Simulation summary

* wurtzite GaN (space group P63mc), +2.4% biaxial strain in the (11-20) plane, other dimensions held: PBE0@PBE theoretical smallest direct gap 3.078 eV [lab value: unstrained GaN (hexagonal, P63mc): band gap = 3.4 eV]
* trigonal Cd3ZnSe4 (space group P3m1, #156), ε_biax = -2.25% in the (0001) plane: PBEsol lattice constant a 4.121 Å, lattice constant c 14.16 Å, density 5.728 g/cm³, mean distance to the nearest neighbour 2.545 Å, shortest distance from Zn to its first shell of neighbours 2.437 Å, longest distance from Zn to its first shell of neighbours 2.493 Å
* cubic Nb (space group Im-3m, #229): WC density of states within about 0.2 eV of the Fermi level 1.504 states/eV per atom, mean Fermi velocity 5.658 10⁵ m/s
* orthorhombic Re3Ir5 (space group Pmm2, #25): MACE-MPA-0 (machine-learned potential) bulk modulus 394 GPa
* L10 FePt (space group P4/mmm): MACE-MPA-0 (machine-learned potential) shear modulus (Hill average) 87.69 GPa, Young's modulus (Hill average) 230.6 GPa, elastic constant C11 391.4 GPa, elastic constant C12 106.6 GPa, elastic constant C13 162.5 GPa, elastic constant C33 246.5 GPa
* Cs2AgAuCl6 (space group Fm-3m): vdW-DF2 density of states within about 0.2 eV of the Fermi level 0.238 states/eV per atom
* tetragonal Re4Ag (space group I4/mmm, #139): PBE theoretical band gap 0.00 eV
* NiAg3 (space group P4/mmm): PET-OMat-S (machine-learned potential) lowest optical phonon at the zone centre (negative if imaginary) 88.18 cm⁻¹
* SiGe (space group P-6m2), +2% uniaxial strain along [11-20], other dimensions held: PET-OMat-S (machine-learned potential) (remark: without LO-TO splitting) top optical phonon 443 cm⁻¹ [lab value: Si0.5Ge0.5 (diamond-type random alloy, Fd-3m): highest zone-centre phonon = 490 cm⁻¹ (film, 300 K, Raman scattering)]
* trigonal HfSi5C6 (space group P3m1, #156): PET-MAD-S 1.6 (machine-learned potential) lowest optical phonon at the zone centre (negative if imaginary) 45.28 cm⁻¹
* tetragonal MgZnCl4 (space group P-4m2, #115), uniaxial strain ∥ [110]: +1%: rev-vdW-DF2 mean electron mass 0.44 electron masses
* orthorhombic AgAu2Sn (space group Pmm2, #25): PET-OMat-S (machine-learned potential) volume 19.6 Å³ per atom
* hexagonal LaCeBr6 (space group P-6, #174), uniaxial strain ∥ [0001]: +1.5%: PBE largest spin moment on one atom 0.994 μB, uniaxial stress, positive in tension 0.335 GPa
* orthorhombic NiAl2 (space group Immm, #71): r2SCAN (remark: without LO-TO splitting) top optical phonon 456 cm⁻¹
* orthorhombic CsO (space group Immm, #71): GLLB-SC hole mass (harmonic mean over directions) 1.658 m_e
* rhombohedral TaCu (space group R-3m, #166): MACE-MPA-0 (machine-learned potential) energy of formation 0.25 eV per atom
* alpha-cristobalite SiO2: Vashishta (force field) volume 13.5 Å³ per atom [lab value: volume = 14.36 Å³/atom (301 K, diffraction)]
* corundum-type Mn2O3 (space group R-3c, #167): LAK net moment 0.00 μB per atom
* tetragonal Zr2PtCu (space group P4/mmm, #123): PBEsol energy of formation -0.55 eV per atom
* cubic YCu2Er (space group Fm-3m, #225): SevenNet-l3i5 (machine-learned potential) shear modulus (Hill average) 24.88 GPa, Young's modulus (Hill average) 66.88 GPa, elastic constant C11 106.8 GPa, elastic constant C12 53.78 GPa, elastic constant C44 23.84 GPa, Poisson's ratio (Hill average) 0.344
* Na2PtO2 (space group Immm): r2SCAN (remark: without LO-TO splitting) top optical phonon 558 cm⁻¹
* rhombohedral ReSTe (space group R3m, #160): r2SCAN+rVV10 (remark: doubtful: it includes the strain energy of another functional's geometry) energy of formation -0.08 eV per atom
* orthorhombic Hf2TiN3 (space group Immm, #71): PET-MAD-S 1.6 (machine-learned potential) volume 11.0 Å³ per atom
* hexagonal BAl2N3 (space group P6_3mc, #186): SevenNet-l3i5 (machine-learned potential) volume 9.1 Å³ per atom